[PBEsol] C4Hf2MoTi (#12), (010) surface plane, 7.9-Å-thick slab: work function = 3.63 eV
[PBEsol] HfPdSi, (001)-cut slab, roughly 11 angstroms thick: work function = 3.94 eV
[RPBE] GePt2Si (#11), (010) surface plane, 7.4-Å-thick slab: work function = 4.46 eV
[PBE] Au, (311)-cut slab, thickness ≈ 12 Å, Co substituted for the outermost Au: work function = 5.08 eV
[rev-vdW-DF2] alpha-AgF2, ultrathin sheet, N = 2 layers: work function = 7.13 eV
[PBE] CuO (#131), (101) surface plane, 5.0-Å-thick slab: work function = 5.78 eV; vs lab value: CuO (C2/c): work function 5.34 eV (photoelectric threshold of semiconductor, surface possibly not fully clean)
[PBE] beta-AlNi, (110) surface plane, 12.3-Å-thick slab: work function = 4.78 eV; vs lab value: work function 4.81 eV (CsCl structure (B2), (110) face, photoemission low-energy cutoff)
[PBE] TiW4 (Fmmm), (010) surface, 9.0 Å film: work function = 4.77 eV
[PBE] C2TiZr (#166), (11-20) surface plane, 9.6-Å-thick slab: work function = 3.44 eV
[optB88-vdW] IrRhAl2 (P4/mmm), (110) surface, 8.4 Å film: work function = 5.26 eV
[PBEsol] PtRh (#123), (110) surface plane, 5.8-Å-thick slab: work function = 5.48 eV
[LDA] rutile VO2 (P42/mnm), (100) surface, 9.1 Å film: work function = 6.14 eV; vs lab value: VO2 (P21/c): work function 4.81 eV
[LDA] AlFe2Si (#225), (110) surface plane, 5.9-Å-thick slab (remark: doubtful): work function = 5.05 eV
[BLYP] AlAsScV (#31), (100) surface plane, 5.6-Å-thick slab: work function = 3.05 eV
[PBEsol] Mn (#225), (110) surface plane, 5.0-Å-thick slab (remark: doubtful): work function = 4.46 eV; vs lab value: Mn (I-43m): work function 3.9 eV (polycrystal, preferred literature value)
[PBE] FeMnSe2 (#164), (11-20) surface plane, 5.7-Å-thick slab: work function = 4.70 eV
[MS2] bcc Ta, (110) surface plane, 11.6-Å-thick slab: work function = 4.85 eV; vs lab value: work function 4.8 eV (bcc, single crystal, (110) face, thermionic emission)
[r2SCAN] HfSi2Zr (#31), (100) surface plane, 7.5-Å-thick slab: work function = 3.53 eV
[r2SCAN] Se2W, Nb incorporated on the W sublattice in a sheet, with 14.3% niobium: work function = 5.42 eV
[PBE] FeAl (Pm-3m), (110) surface, 10.2 Å film: work function = 4.55 eV
[PBEsol] arsenopyrite-type RuSSb, (001) surface plane, 11.5-Å-thick slab: work function = 4.67 eV
[PBE] MoAl2 (Cmmm), (010) surface, 18.2 Å film: work function = 4.30 eV
[r2SCAN+rVV10] delta′-NNb, (10-10) surface plane, 10.2-Å-thick slab: work function = 3.88 eV; vs lab value: NNb (phase not stated): work function 3.92 eV
[PBEsol] AgAl2Cu, (110)-cut slab, thickness ≈ 8 Å, Pd substituted for the outermost Ag: work function = 4.59 eV